Crystal	Space group	System	Theory	Remark	Result	measured
Li4HgGeO4	C2/m	-	MACE-MPA-0 (machine-learned potential)	-	energy of formation -1.42 eV per atom	-
beta-Si3N4	P63/m	started as P63	PBE+D3	doubtful: it includes the strain energy of another functional's geometry	energy of formation -1.26 eV per atom	formation enthalpy = -828 kJ/mol (powder, 298.15 K, fluorine combustion calorimetry)
SrLaFeO4	Cmcm	-	PBEsol	doubtful: it includes the strain energy of another functional's geometry	energy of formation -2.61 eV per atom	-
CGe3	P-4m2	-	vdW-DF	-	volume 19.0 Å³ per atom	-
RbMnSn3O8	Cm	-	PBE+U	-	lattice constant a 14.78 Å; lattice constant b 3.262 Å; lattice constant c 10.45 Å; β of the conventional cell 134.1 °	-
BiSn	Fm-3m	under uniaxial strain of +2% in the [110] direction, other dimensions fixed	PBE+D3(BJ)	doubtful: the k-mesh, or the interpolation on it, may be too coarse	density of states within about 0.2 eV of the Fermi level 0.593 states/eV per atom; mean Fermi velocity 12.65 10⁵ m/s	-
ZnO	F-43m	-	PET-MAD-S 1.6+D3(BJ) (machine-learned potential)	-	longitudinal speed of sound in a polycrystal 5.893 km/s; transverse speed of sound in a polycrystal 2.573 km/s; elastic Debye temperature 381.4 K	ZnO (P63mc): longitudinal speed of sound = 6.4 km/s (300 K), transverse speed of sound = 2.84 km/s (Voigt-Reuss-Hill average of measured elastic constants); ZnO (wurtzite, P63mc): Debye temperature = 416 K (calorimetric, low-temperature limit)
Al4AsP3	Pm	+1.5% (100) biaxial strain, out-of-plane dimension fixed	GFN1-xTB (tight binding)	-	energy relative to the unstrained cell 4.800 meV/atom; mean in-plane stress, positive in tension 2.244 GPa	-
C2PbTi4Zn	P-6m2	-	PET-OMat-S (machine-learned potential)	-	elastic constant C44 56.83 GPa	-
Ga4InP2Sb3	R3m	-	PBEsol	-	lattice constant a 4.197 Å; lattice constant c 51.43 Å; density 5.212 g/cm³; mean distance to the nearest neighbour 2.490 Å	-
GaMgO4Sc	R3m	biaxial ε_∥ = +1.5%, (0001) plane	r²SCAN	-	lattice constant a 3.353 Å; lattice constant c 24.70 Å; density 4.205 g/cm³; mean distance to the nearest neighbour 1.977 Å; shortest distance from Ga to its first shell of neighbours 1.911 Å; longest distance from Ga to its first shell of neighbours 1.955 Å	-
As4KRbRe4	C2/m	biaxial ε_∥ = +1.5%, (010) plane	LDA	-	lattice constant a 15.32 Å; lattice constant b 3.908 Å; lattice constant c 7.398 Å; density 8.966 g/cm³; mean distance to the nearest neighbour 2.670 Å; shortest distance from Re to its first shell of neighbours 2.481 Å	-
HgSeTe2Zn2	I-4m2	-	PET-OMAD-S (machine-learned potential)	-	energy of formation -0.37 eV per atom	-
MoO6TaV2	R3	uniaxial strain ∥ [0001]: +0.5%	PBE	-	mean transverse strain -0.226 %	-
Hf2SSe3	P3m1	biaxial ε_∥ = -2%, (0001) plane	MACE-MPA-0+D3(BJ) (machine-learned potential)	-	volume 22.6 Å³ per atom	-
Mn6InZnN2	P4/mmm	-	SevenNet-0 (machine-learned potential)	-	lowest optical phonon at the zone centre (negative if imaginary) 69.72 cm⁻¹	-